Computed values

Pb3Bi2S6 (Cmcm) was studied in revPBE (remark: it relaxed far from the starting structure), where its calculated band gap equals 0.83 eV.
Experiment gives SrMg3SiN4 (I41/a) a volume of 12.40 Å³/atom (293 K, diffraction). Within DFT-PBE, tetragonal SrMg3SiN4 (I41/a, No. 88) is found to have a volume of 12.8 Å³ per atom.
Experimentally, NiO (Fm-3m) has a C44 of 105 GPa (NaCl-type, 296 K). Within DFT (LDA), cubic nickel monoxide is found to have an elastic constant C33 of 430 GPa, an elastic constant C44 of 51.1 GPa and an elastic constant C66 of 51.1 GPa.
hexagonal chromium gallium carbide (P63/mmc, No. 194) was studied in r2SCAN+rVV10, where its spin moment of Cr equals 1.81 μB.
Measurements on BAs (F-43m) find a highest zone-centre phonon of 698 cm⁻¹ (zinc blende, single crystal, 294 K, Raman spectroscopy). cubic BAs (F-43m) was studied in r2SCAN+D4 (remark: without LO-TO splitting), where its top optical phonon equals 706 cm⁻¹.
As measured, BaF2 (Fm-3m) has a zone-centre TO phonon of 184 cm⁻¹ (fluorite, 298 K). fluorite-type barium difluoride was studied in DFT-PBE, where its TO phonon at Γ equals 164 cm⁻¹.
When Be2SiO4 (R-3) is measured, the formation enthalpy is -2145.6 kJ/mol (298 K). Within r2SCAN0, Be2SiO4 (R-3) is found to have an energy of formation of -3.08 eV per atom.
Experiment gives H3PO4 (P21/c) a volume of 8.67 Å³/atom (295 K, diffraction). Within DFT-r2SCAN, monoclinic orthophosphoric acid (P21/c, No. 14) is found to have a volume of 10.0 Å³ per atom.
Within r2SCANh, ReB4 (P63/mmc) is found to have a volume of 8.0 Å³ per atom.
Within revPBE+D3, triclinic dipotassium dimolybdate (P-1, No. 2) is found to have an electronic permittivity of 3.19.
Experimentally, Li (Im-3m) has a volume of 21.61 Å³/atom (293 K, diffraction). Within vdW-DF2, Li (Im-3m) is found to have a volume of 19.5 Å³ per atom.
In the lab, Os (P63/mmc) shows a volume of 13.99 Å³/atom (diffraction). Within LAK, hexagonal close-packed osmium is found to have a volume of 14.3 Å³ per atom.